Within PBE, fcc Pt is found to have a bulk modulus B0 of 247 GPa. Experimentally, it has a bulk modulus of 276.4 GPa (300 K, Vinet fit, shock compression).
rhombohedral ordered In0.5GaAl0.5S3 (R3, rhombohedral) was studied in PBEsol, where its mh* (harmonic average over directions) equals 0.600 m₀.
tetragonal barium ruthenium niobium oxide (Ba2RuNbO6) (P4/mmm, tetragonal) (+3% uniaxial strain along [110]) was studied in HSE03, where its computed band gap equals 0.00 eV.
Within optB88-vdW, monoclinic HfSSe (C2/m, monoclinic) (+1.5% shear strain between [010] and [001]) (remark: doubtful) is found to have an effective mass of electrons of 0.46 m₀.
Within PET-MAD-S 1.6 (machine-learned potential), tetragonal tungsten selenide (WSe3) (P-421m, tetragonal) (remark: doubtful; without LO-TO splitting) is found to have a maximum zone-center phonon frequency (no LO-TO splitting) of 357 1/cm.
monoclinic In2Al3BN6 (Cm, monoclinic) was studied in PBE0, where its computed minimum vertical band gap equals 3.577 eV.
Within HSE06, InAlAs2 (P3m1) is found to have a computed minimum vertical band gap of 1.150 eV.
CrTaC2 (P4/mmm) was studied in r2SCAN, where its enthalpy of formation equals -0.36 eV per atom.
α-Si3N4 (+1.5% biaxial strain in the (0001) plane) was studied in PBEsol, where its computed minimum vertical band gap equals 4.409 eV. Experimentally, unstrained Si3N4 (P31c) has an optical gap of 5.6 eV (powder, diffuse reflectance edge).
Within vdW-DF-cx, monoclinic hafnium tin oxide (HfSn3O8) (Pm, monoclinic) (+1.6% uniaxial strain along [100]) is found to have a computed minimum vertical band gap of 2.189 eV.
Within PBEsol, orthorhombic ordered Ba0.5Ca0.5TiO3 (Pmm2, orthorhombic) is found to have an enthalpy of formation of -3.22 eV per atom.
trigonal PtOS (P3m1, trigonal) was studied in rev-vdW-DF2, where its lattice constant a equals 3.371 Å, its c equals 4.335 Å, its mass density equals 9.467 g/cm³ and its mean nearest-neighbour distance equals 2.222 Å.